Computed values

CeBr3 (cerium bromide) in P63/m
functional: HSE06
maximum site-projected spin moment: 0.982 μ_B

O4Rb3Rh in I4/mmm, uniaxially strained by -1% along [100]
functional: HSE06
maximum site-projected spin moment: 0.918 μ_B

CuNpSe2 in P21/c
functional: PBEsol
maximum site-projected spin moment: 3.867 μ_B

layered lithium chromium oxide, [0001] axis strained by +1.6%, remaining dimensions unchanged
functional: PBEsol
remark: not the ground state
maximum site-projected spin moment: 2.808 μ_B
strain-induced change in total energy: 1.160 meV atom⁻¹
σ_uniaxial (tensile > 0): 3.235 GPa
measured: unstrained LiCrO2 (R-3m): ordered moment 2.68 μB (for Cr, neutron diffraction)

Mg2MnS6Y2 in C2/m
functional: r2SCAN
maximum site-projected spin moment: 4.441 μ_B

F6MgMnRb2 in P4/mmm, +1.5% biaxial strain parallel to (001), zero out-of-plane strain
functional: LDA+U
remark: not the ground state
maximum site-projected spin moment: 4.551 μ_B

Zr5CrN6 in C2/m
functional: HSEsol
remark: not the ground state
maximum site-projected spin moment: 2.545 μ_B

CuFePd2 in I4/mmm, udud magnetic order
functional: r2SCAN+SOC
maximum site-projected spin moment: 3.428 μ_B
maximum on-site orbital magnetic moment (absolute value): 0.059 μ_B
energy relative to the FM-initialized state: 169.1 meV per Fe atom

C12H16Cl2CuN4O2 in P-1
functional: HSE06+D3(BJ)
maximum site-projected spin moment: 0.684 μ_B

inverse spinel iron(II,III) oxide, [110]–[001] shear strain: +3%
functional: r2SCAN
maximum site-projected spin moment: 3.822 μ_B
measured: unstrained Fe3O4 (Fd-3m): ordered moment 4 μB (powder, for Fe, 298 K, A (tetrahedral) site, room temperature uncertain)

CdLa2MnO6 in R-3
functional: r2SCAN+rVV10
maximum site-projected spin moment: 2.632 μ_B

Cl6HgMnNa2 in R3
functional: r2SCAN
maximum site-projected spin moment: 4.382 μ_B

VSnPtS6 in P3m1
functional: HSE12s
maximum site-projected spin moment: 1.223 μ_B

AuF6Ru in P-31c
functional: r2SCAN+D3(BJ)
maximum site-projected spin moment: 1.708 μ_B

CdCr2O6V in R3, R3 ordered phase, 100% dissimilar pairs
functional: HSE06
maximum site-projected spin moment: 2.913 μ_B

RaMnSeO6 in P312, at 6 GPa
functional: PBEsol
maximum site-projected spin moment: 2.594 μ_B